1. hawleyite (CdS): LDA volume 24.1 Å³/atom; vs experiment: volume = 24.81 Å³/atom (diffraction)
2. Sr8RuIr3 (#221): r²SCAN volume 31.4 Å³/atom
3. CrGaNb2O8 (#12): GGA-PBEsol calculated band gap 1.40 eV
4. ordered In0.6Al0.4N (#44): PET-MAD-S 1.6 (machine-learned potential) volume 13.3 Å³/atom
5. CaZn5P4 (#164): r²SCAN density 4.578 g/cm³, mean distance to the nearest neighbour 2.491 Å, lattice constant a 3.946 Å, lattice constant c 13.20 Å, mean distance from the Zn site to its first shell of neighbours 2.515 Å
6. AuAlSeS (#3): HSE formation energy -0.69 eV/atom
7. HfSc5Ru4Ga2 (#139): PET-OMat-S (machine-learned potential) transverse speed of sound in a polycrystal 2.874 km/s, elastic Debye temperature 367.4 K
8. Li4CuNCl2 (#71): LDA (remark: without LO-TO splitting) highest zone-center phonon frequency 861 cm-1
9. orthorhombic PtSi, biaxially strained by -1.5% in the (100) plane: SevenNet-l3i5 (machine-learned potential) volume 15.2 Å³/atom; vs experiment: unstrained PtSi (Pnma): volume = 14.95 Å³/atom (diffraction)
10. GaAl3N3As (#6), +1.6% uniaxial strain parallel to [100]: r²SCAN density of states within about 0.2 eV of the Fermi level 0.049 states/eV per atom, energy relative to the unstrained cell 2.647 meV/atom, uniaxial stress, positive in tension 4.048 GPa
11. CdZn3Se3Te (Cm), +1.5% uniaxial strain along [001]: LDA energy relative to the unstrained cell 1.086 meV/atom, uniaxial stress, positive in tension 0.949 GPa
12. YPd2As2 (P-3m1): GGA-PBEsol density of states within about 0.2 eV of the Fermi level 0.590 states/eV per atom, shear modulus (Hill average) 37.99 GPa, Young's modulus (Hill average) 102.4 GPa, elastic constant C11 166.1 GPa, elastic constant C12 85.33 GPa, elastic constant C13 88.82 GPa